Task: estimate the PET-OMat-S (machine-learned potential) result for ordered Sn0.75Si0.25C (P-43m).
Answer: longitudinal sound speed in the polycrystalline material 6.727 km s⁻¹, aggregate shear-wave velocity VS 4.055 km s⁻¹ and Debye characteristic temperature from elastic data 544.8 K

Task: estimate the DFT (PBEsol) result for GaAl3As2Sb2 (Pmm2).
Answer: longitudinal sound speed in the polycrystalline material 4.937 km s⁻¹, aggregate shear-wave velocity VS 2.785 km s⁻¹ and Debye characteristic temperature from elastic data 311.7 K

Q: What does GFN1-xTB (tight binding) give for α-Sn (Fd-3m)?
A: The longitudinal sound speed in the polycrystalline material is 3.794 km s⁻¹, the aggregate shear-wave velocity VS is 1.757 km s⁻¹ and the Debye characteristic temperature from elastic data is 181.1 K.
As measured, it has a Debye temperature of 210 K (gray). As measured, Sn (I41/amd) has a transverse speed of sound of 1594 m/s (293 K). As measured, Sn (phase not stated) has a longitudinal speed of sound of 3.32 km/s (bulk (plate) velocity).

Task: estimate the DFT-LDA result for Ge5C3 (P-43m).
Answer: longitudinal sound speed in the polycrystalline material 7.031 km s⁻¹, aggregate shear-wave velocity VS 4.347 km s⁻¹ and Debye characteristic temperature from elastic data 596.3 K

Q: What does PET-MAD-S 1.6 (machine-learned potential) give for Al2In8P6Sb3As (Pm)?
A: The longitudinal sound speed in the polycrystalline material is 4.399 km s⁻¹, the aggregate shear-wave velocity VS is 2.354 km s⁻¹ and the Debye characteristic temperature from elastic data is 259.6 K.

Q: What does DFT (PBE) give for diamond cubic Si (Fd-3m)?
A: The longitudinal sound speed in the polycrystalline material is 8.752 km s⁻¹, the aggregate shear-wave velocity VS is 5.347 km s⁻¹ and the Debye characteristic temperature from elastic data is 643.3 K.
Experiment gives Si (Fd-3m) a longitudinal speed of sound of 8.43 km/s (approximate), a transverse speed of sound of 5.84 km/s (approximate) and a Debye temperature of 640 K.

Q: What does RPBE give for AgCo (P-6m2)?
A: The longitudinal sound speed in the polycrystalline material is 4.286 km s⁻¹, the aggregate shear-wave velocity VS is 2.140 km s⁻¹ and the Debye characteristic temperature from elastic data is 288.2 K.

Task: estimate the DFT (PBE) result for zinc-blende HgSe (F-43m).
Answer: longitudinal sound speed in the polycrystalline material 2.851 km s⁻¹, aggregate shear-wave velocity VS 1.359 km s⁻¹ and Debye characteristic temperature from elastic data 145.1 K
In the lab, it shows a Debye temperature of 151 K (zincblende, from elastic constants, low-temperature limit).

Q: What does PET-MAD-S 1.6+D3(BJ) (machine-learned potential) give for Al2GaB3P6 (Cm)?
A: The longitudinal sound speed in the polycrystalline material is 8.254 km s⁻¹, the aggregate shear-wave velocity VS is 5.057 km s⁻¹ and the Debye characteristic temperature from elastic data is 664.9 K.

Q: What does DFT-LDA give for cubic CaTiO3 (Pm-3m)?
A: The longitudinal sound speed in the polycrystalline material is 9.531 km s⁻¹, the aggregate shear-wave velocity VS is 5.465 km s⁻¹ and the Debye characteristic temperature from elastic data is 811.0 K.
Experimentally, CaTiO3 (Pnma) has a Debye temperature of 750 K (calorimetric, from low-temperature heat capacity). Experimentally, CaTiO3 (perovskite, Pnma) has a longitudinal speed of sound of 8.84 km/s (isotropic aggregate value) and a transverse speed of sound of 5.07 km/s (isotropic aggregate value).

Task: estimate the MACE-MPA-0 (machine-learned potential) result for fcc Ca (Fm-3m).
Answer: longitudinal sound speed in the polycrystalline material 3.996 km s⁻¹, aggregate shear-wave velocity VS 2.044 km s⁻¹ and Debye characteristic temperature from elastic data 195.1 K
When it is measured, the longitudinal speed of sound is 4180 m/s (α (Cu type, fcc)), the transverse speed of sound is 2210 m/s (fcc (A1), 348 K) and the Debye temperature is 230 K (compiled low-temperature limit).

Task: estimate the PET-OMat-S (machine-learned potential) result for AlGaIn2Sb2As2 (Pmm2).
Answer: longitudinal sound speed in the polycrystalline material 4.035 km s⁻¹, aggregate shear-wave velocity VS 2.269 km s⁻¹ and Debye characteristic temperature from elastic data 242.5 K

Task: estimate the DFT (PBE) result for Ga4Bi3Sb (I4mm).
Answer: longitudinal sound speed in the polycrystalline material 2.498 km s⁻¹, aggregate shear-wave velocity VS 1.210 km s⁻¹ and Debye characteristic temperature from elastic data 134.7 K

Task: estimate the DFT (PBE) result for 3C-SiC (F-43m).
Answer: longitudinal sound speed in the polycrystalline material 12.13 km s⁻¹, aggregate shear-wave velocity VS 7.756 km s⁻¹ and Debye characteristic temperature from elastic data 1160 K
In the lab, it shows a longitudinal speed of sound of 11.2 km/s (cubic) and a Debye temperature of 1200 K (3C). In the lab, SiC (phase not stated) shows a transverse speed of sound of 7.43 km/s (ultrasonic).

Q: What does PET-MAD-S 1.6+D3(BJ) (machine-learned potential) give for Al2B3As3P2 (Cm)?
A: The longitudinal sound speed in the polycrystalline material is 7.227 km s⁻¹, the aggregate shear-wave velocity VS is 4.393 km s⁻¹ and the Debye characteristic temperature from elastic data is 576.3 K.

Task: estimate the WC result for ordered In0.25Ga0.75Sb (P-43m).
Answer: longitudinal sound speed in the polycrystalline material 3.901 km s⁻¹, aggregate shear-wave velocity VS 2.164 km s⁻¹ and Debye characteristic temperature from elastic data 229.3 K

Task: estimate the EAM (force field) result for L12 PtNi3 (Pm-3m).
Answer: longitudinal sound speed in the polycrystalline material 4.757 km s⁻¹, aggregate shear-wave velocity VS 2.283 km s⁻¹ and Debye characteristic temperature from elastic data 339.0 K

Task: estimate the PBEsol+D3(BJ) result for Zn4TeSeS2 (P-42m).
Answer: longitudinal sound speed in the polycrystalline material 4.610 km s⁻¹, aggregate shear-wave velocity VS 2.325 km s⁻¹ and Debye characteristic temperature from elastic data 277.0 K

Task: estimate the PBEsol+D3(BJ) result for β-HgS (F-43m).
Answer: longitudinal sound speed in the polycrystalline material 3.285 km s⁻¹, aggregate shear-wave velocity VS 1.339 km s⁻¹ and Debye characteristic temperature from elastic data 155.1 K
Measurements on HgS (cinnabar, P3121) find a longitudinal speed of sound of 2.4 km/s and a transverse speed of sound of 1.27 km/s. Measurements on HgS (phase not stated) find a Debye temperature of 152 K (calorimetric, extrapolated to 0 K).

Task: estimate the PET-MAD-S 1.6 (machine-learned potential) result for In5AlPAs5 (Pm).
Answer: longitudinal sound speed in the polycrystalline material 4.303 km s⁻¹, aggregate shear-wave velocity VS 2.309 km s⁻¹ and Debye characteristic temperature from elastic data 256.1 K

Task: estimate the DFT (PBEsol) result for Mg2SiGeO6 (Cm).
Answer: longitudinal sound speed in the polycrystalline material 7.687 km s⁻¹, aggregate shear-wave velocity VS 4.407 km s⁻¹ and Debye characteristic temperature from elastic data 666.0 K

Task: estimate the DFT-LDA result for zinc-blende SiGe (F-43m).
Answer: longitudinal sound speed in the polycrystalline material 6.441 km s⁻¹, aggregate shear-wave velocity VS 3.906 km s⁻¹ and Debye characteristic temperature from elastic data 468.9 K

Task: estimate the DFT (r2SCAN) result for rock-salt ScN (Fm-3m).
Answer: longitudinal sound speed in the polycrystalline material 10.11 km s⁻¹, aggregate shear-wave velocity VS 6.267 km s⁻¹ and Debye characteristic temperature from elastic data 912.2 K
Experiment gives it a Debye temperature of 721 K.

Q: What does PET-MAD-S 1.6 (machine-learned potential) give for Sc (Fm-3m)?
A: The longitudinal sound speed in the polycrystalline material is 4.947 km s⁻¹, the aggregate shear-wave velocity VS is 2.607 km s⁻¹ and the Debye characteristic temperature from elastic data is 295.3 K.
As measured, Sc (P63/mmc) has a longitudinal speed of sound of 5.57 km/s, a transverse speed of sound of 3.07 km/s and a Debye temperature of 359 K.

Task: estimate the DFT (PBEsol) result for K4BrCl3 (Im-3m).
Answer: longitudinal sound speed in the polycrystalline material 3.715 km s⁻¹, aggregate shear-wave velocity VS 2.070 km s⁻¹ and Debye characteristic temperature from elastic data 227.9 K

Task: estimate the DFT (PBEsol) result for Ga3InPAs2Sb (Pmm2).
Answer: longitudinal sound speed in the polycrystalline material 4.625 km s⁻¹, aggregate shear-wave velocity VS 2.640 km s⁻¹ and Debye characteristic temperature from elastic data 300.0 K

Q: What does DFT (r2SCAN) give for MgO (Fm-3m)?
A: The longitudinal sound speed in the polycrystalline material is 9.895 km s⁻¹, the aggregate shear-wave velocity VS is 6.170 km s⁻¹ and the Debye characteristic temperature from elastic data is 965.0 K.
Measurements on it find a longitudinal speed of sound of 9.692 km/s (periclase, 298 K, isotropic average from single crystal, ultrasonic interferometry), a transverse speed of sound of 6.01 km/s (periclase, 298 K, isotropic average from elastic moduli) and a Debye temperature of 950 K (cubic, single crystal).

Task: estimate the DFT (PBEsol) result for Na4H3F (Pm-3m).
Answer: longitudinal sound speed in the polycrystalline material 5.784 km s⁻¹, aggregate shear-wave velocity VS 3.556 km s⁻¹ and Debye characteristic temperature from elastic data 493.3 K

Task: estimate the DFT (PBEsol) result for Pb3SnPt4Ti4 (P-43m).
Answer: longitudinal sound speed in the polycrystalline material 4.192 km s⁻¹, aggregate shear-wave velocity VS 2.055 km s⁻¹ and Debye characteristic temperature from elastic data 252.4 K

Q: What does DFT (r2SCAN) give for GaIn3As2Sb2 (Fmm2)?
A: The longitudinal sound speed in the polycrystalline material is 3.988 km s⁻¹, the aggregate shear-wave velocity VS is 2.222 km s⁻¹ and the Debye characteristic temperature from elastic data is 236.6 K.

Task: estimate the MACE-MPA-0 (machine-learned potential) result for SnSi3GeC5 (C2221).
Answer: longitudinal sound speed in the polycrystalline material 8.378 km s⁻¹, aggregate shear-wave velocity VS 4.883 km s⁻¹ and Debye characteristic temperature from elastic data 705.5 K

Task: estimate the Stillinger-Weber (force field) result for coloradoite (HgTe).
Answer: longitudinal sound speed in the polycrystalline material 2.759 km s⁻¹, aggregate shear-wave velocity VS 1.336 km s⁻¹ and Debye characteristic temperature from elastic data 138.3 K
Experiment gives it a longitudinal speed of sound of 2.76 km/s (298 K) and a Debye temperature of 143 K (cubic).